Crystal & Symmetry & System & Theory & Remark & Result & measured \\
\hline
CuGaI4 & P2/m & - & PBE+D3(BJ) & - & lowest optical phonon at the zone centre (negative if imaginary) -126.5 cm⁻¹ & - \\
SnNb$_2$CGe$_2$ & I$\bar{4}$m2 & - & r²SCAN+rVV10 & doubtful & density of states within about 0.2 eV of the Fermi level 0.424 states/eV per atom & - \\
ZnHF & F$\bar{4}$3m & - & PW91 & - & mean electronic relative permittivity 5.078; long-wavelength refractive index (mean over directions) 2.253; birefringence (extraordinary less ordinary index) 0.000 & - \\
Ga$_2$Al$_2$GeO$_8$ & C2/m & uniaxially strained by +2% along [001] & DFT-PBEsol & - & lattice constant a 11.90 Å; lattice constant b 2.940 Å; lattice constant c 9.473 Å; density 4.865 g/cm³; mean distance to the nearest neighbour 1.850 Å; shortest distance from Ga to its first shell of neighbours 1.821 Å & - \\
antimony triselenide & C2/m & - & PBE+D3(BJ) & - & volume 26.1 Å³/atom & Sb2Se3 (Pnma): volume 26.92 Å³/atom (diffraction) \\
zincblende tantalum nitride & - & - & DFT-PBE & without LO-TO splitting & top optical phonon 367 cm-1 & - \\
CuBiCl$_4$ & - & two-dimensional crystal & DFT-HSE06 & - & ionization energy 6.20 eV & - \\
Sr$_2$HfSnO$_6$ & P4/mmm & - & DFT-r2SCAN & doubtful & hole mass (harmonic mean over directions) 1.392 m_e & - \\
Cu$_2$GaAlO$_4$ & C2/m & - & MACE-MPA-0+D3(BJ) (machine-learned potential) & - & bulk modulus 160 GPa & - \\
Co3Pd & P-3m1 & -3% uniaxial strain along [0001] & MEAM (force field) & - & volume 12.0 Å³/atom & - \\
CuAu-ordered InGaP$_2$ & P$\bar{4}$m2 & - & DFT-PBEsol & - & bulk modulus 75 GPa & - \\
titanium orthosilicate & C2 & - & DFT-PBEsol & without LO-TO splitting & top optical phonon 1167 cm-1 & - \\
LiGa3 & Pm-3m & - & MACE-MPA-0 (machine-learned potential) & - & longitudinal speed of sound in a polycrystal 3.413 km/s; transverse speed of sound in a polycrystal 1.682 km/s; elastic Debye temperature 218.8 K & - \\
RuNiAl4 & I4/mmm & - & DFT-PBEsol & - & lattice constant a 5.928 Å; lattice constant c 5.412 Å; density 4.673 g/cm³; mean distance to the nearest neighbour 2.495 Å; shortest distance from Ni to its first shell of neighbours 2.495 Å; longest distance from Ni to its first shell of neighbours 2.706 Å & - \\
magnesium oxide & F$\bar{4}$3m & - & MACE-MPA-0 (machine-learned potential) & - & bulk modulus 114 GPa & MgO (magnesiowustite): bulk modulus 160 GPa (isothermal) \\
Pd$_2$BiAs & P$\bar{6}$m2 & - & PET-OMAD-S (machine-learned potential) & without LO-TO splitting & top optical phonon 191 cm-1 & - \\